Compound  Symmetry  Case  Functional  Volume [Å³ per atom]  observed
MnCoFe2  P4/mmm  -  LDA  10.4  -
NaGaCl3Br  Cm  ordered, space group Cm, 50% unlike pairs  r²SCAN  29.7  -
In3BAs4  Imm2  -  GGA-PBEsol  25.0  -
Bi4Se7S  Cm  -  r2SCAN+D3(BJ)  27.4  -
Sr4SSe3  P4/mmm  -  r²SCAN  30.1  -
YNiMn  Pmma  -  r²SCAN  17.4  -
rutile SnO2  P42/mnm  -  PET-OMat-S (machine-learned potential)  12.6  volume = 11.91 Å³/atom (diffraction)
PdZn2Al  P6_3/mmc  -  optB86b-vdW  15.5  -
Pb4Al6O12Te  I-43m  -  HSE  18.1  -
Pt2NiSn  P4/mmm  -  SevenNet-l3i5 (machine-learned potential)  15.7  -
PrLuSe3  Cmcm  -  PET-OMat-S (machine-learned potential)  26.5  volume = 25.67 Å³/atom (193 K, diffraction)
PbZn2O3  Immm  under 5 GPa pressure  AM05  12.1  -
Ti2WP2  P4/mbm  -  r²SCAN  14.1  -
FeN  I4/mmm  -  rMS-RPBEl  8.4  FeN (F-43m): volume = 9.99 Å³/atom (diffraction)
Y4Hf3Si3O18  Cm  -  MACE-MPA-0 (machine-learned potential)  12.4  -
TiNbV2N4  P4/mmm  +1% biaxial strain in the (110) plane  GFN1-xTB (tight binding)  8.1  -
Co3Si  P6_3/mmc  -  r2SCAN+rVV10  10.1  -
VPd6In  P4/mmm  under 10 GPa pressure  r2SCAN+D3(BJ)  14.2  -
WPS5  C2/c  -  r²SCAN  21.7  -
tetragonal Nb4N3  -  -  r²SCAN  11.9  -
Cs2Rb2TeSe  C2/c  ordered Imm2 structure  MACE-MPA-0+D3(BJ) (machine-learned potential)  49.1  -
Na2FeC5N6H4O3  Pnnm  -  GGA-PBEsol  13.5  volume = 13.42 Å³/atom (11 K, diffraction)
Pd3Nb2S8  P-3m1  -  HSE06+D3(BJ)  22.7  -
stannite Cu2HgSiTe4  I-42m  -2% uniaxial strain parallel to [100]  HSE  28.0  -
ZrPt2Ga  P42/mmc  -  SevenNet-0 (machine-learned potential)  17.0  -
RuNi2Cu5  C2/m  -  r²SCAN  11.6  -
LaCo  P6_3/mmc  (0001)-plane biaxial strain: +1%  GGA-PBEsol  21.8  -
Ta2TiSi3C6  P3m1  (11-20)-plane biaxial strain: +2%  GGA-PBEsol  12.3  -
Sc4CSeS2  P-1  -1.2% biaxial strain in the (001) plane  HSE  16.7  -
Ba2HfBiO6  P-1  (010)-plane biaxial strain: -1.6%  MACE-MPA-0 (machine-learned potential)  15.7  -
Be2Zn5S7  R3m  (0001)-plane biaxial strain: +1%  r2SCAN+rVV10  18.2  -
KH2PO3S  Cm  -  vdW-DF  15.0  volume = 14.40 Å³/atom (293 K, diffraction)